{"compound": "2H-ScCuO2", "space_group": "P6_3/mmc, no. 194", "method": "DFT-PBE", "min. optical phonon freq. at Γ (imag. as negative) [cm-1]": 52.78, "relative permittivity ε_r (electronic contribution, averaged over directions)": 5.860, "orientationally averaged refractive index in the long-wavelength limit": 2.421, "double refraction (n_e − n_o)": -0.152}
{"compound": "SnS", "system": "sheet, on the lattice of SnSe", "method": "DFT (LDA)", "electron affinity (EA) [eV]": 3.76}
{"compound": "WTe2", "system": "two-dimensional crystal, in-plane uniaxial ε = +2%, ⊥ shortest lattice translation", "method": "DFT-PBE", "density of states N(E) averaged over approximately E_F ± 0.2 eV [states/eV per atom]": 0.188, "strain energy per atom [meV atom⁻¹]": 4.684, "uniaxial stress as force per unit width (positive for tension) [N/m]": 2.051}
{"compound": "ordered TiVSi1.5Ge0.5", "space_group": "Pm, no. 6", "system": "-1% uniaxial strain parallel to [010]", "method": "DFT-r2SCAN", "longest Si–neighbour distance in the first coordination sphere [Å]": 2.817, "average transverse strain [%]": 0.346}
{"compound": "LuYIn2", "space_group": "Fm-3m, no. 225", "method": "MACE-MPA-0 (machine-learned potential)", "V/N [Å³ per atom]": 26.2}
{"compound": "Er4PrNi3Al12", "space_group": "R-3m, no. 166", "method": "DFT-PBE", "unit-cell edge length a [Å]": 6.159, "c-axis length [Å]": 34.20}
{"compound": "anatase-type ZrO2", "method": "PBE0@PBE", "calculated minimum direct band gap [eV]": 6.854, "lab value": "ZrO2 (monoclinic, P21/c): smallest direct gap 5.3 eV (electron energy loss spectroscopy)"}
{"compound": "HfSnTi2O8", "space_group": "P2, no. 3", "method": "r2SCAN0", "calculated band gap [eV]": 5.86}